Simulation summary

With r2SCAN+D3(BJ), we obtain for YPd2Al in P63/mmc (+2% biaxial strain in the (0001) plane, other dimensions held) a density of electronic states g(E) within roughly 0.2 eV on either side of the Fermi level of 0.548 states/eV per atom, an E_strained − E_unstrained of 12.20 meV/atom and a ⟨σ∥⟩ (tension positive) of 5.135 GPa.
With OFR2, we obtain for In3MgFe in Pm-3m, No. 221 (remark: not the ground state; doubtful) a density of electronic states g(E) within roughly 0.2 eV on either side of the Fermi level of 0.605 states/eV per atom.
With vdW-DF-C09, we obtain for ordered Ta0.5Nb0.5RuCu2 in Pmm2, No. 25 (+2% uniaxial deformation along [001]) a density of electronic states g(E) within roughly 0.2 eV on either side of the Fermi level of 0.696 states/eV per atom.
Calculations on Cd3Ag2Au4 in C2/m, No. 12 with HSE06 (remark: doubtful) yield a density of electronic states g(E) within roughly 0.2 eV on either side of the Fermi level of 0.240 states/eV per atom.
With HSE06, we obtain for L10 CoPt in P4/mmm (-2.25% biaxial strain in the (001) plane) a density of electronic states g(E) within roughly 0.2 eV on either side of the Fermi level of 0.390 states/eV per atom, a spin polarization ratio near the Fermi energy of -44.43 % and a maximum spin magnetic moment on a single atom of 2.283 μ_B. As measured, CoPt (P4/mmm) has an ordered moment of 1.7 μB (for Co, on a powder).
Calculations on V2Cu3Ni3 in Pmmm (+3.6% uniaxial strain along [010], other dimensions held) with TASK yield a density of electronic states g(E) within roughly 0.2 eV on either side of the Fermi level of 1.019 states/eV per atom, a spin polarization ratio near the Fermi energy of 89.55 % and a maximum spin magnetic moment on a single atom of 2.200 μ_B.
With rMS-RPBEl, we obtain for AgPtSr2 in R3m, No. 160 a density of electronic states g(E) within roughly 0.2 eV on either side of the Fermi level of 0.639 states/eV per atom.
With mBEEF, we obtain for Mn2Pd3Fe3 in Pmmm, No. 47 (remark: not the ground state) a density of electronic states g(E) within roughly 0.2 eV on either side of the Fermi level of 0.604 states/eV per atom, a spin polarization ratio near the Fermi energy of -57.63 % and a maximum spin magnetic moment on a single atom of 4.035 μ_B.